Simulation summary

formula	space group	case	theory	volume [Å³/atom]	experiment
anhydrite (calcium sulfate)	#63	-0.8% uniaxial strain along [100]	DFT-PBEsol	13	unstrained CaSO4 (Cmcm): volume = 12.73 Å³/atom (diffraction)
Cd5STe4	R3m	+1.6% uniaxial strain along [11-20]	Stillinger-Weber (force field)	32	-
tetragonal strontium titanate	#99	-	r²SCAN+rVV10	12	SrTiO3 (Pm-3m): volume = 11.85 Å³/atom (diffraction)
monoclinic Sn$_{2}$OF$_{2}$	#12	-	DFT (LDA)	17	volume = 18.87 Å³/atom (diffraction)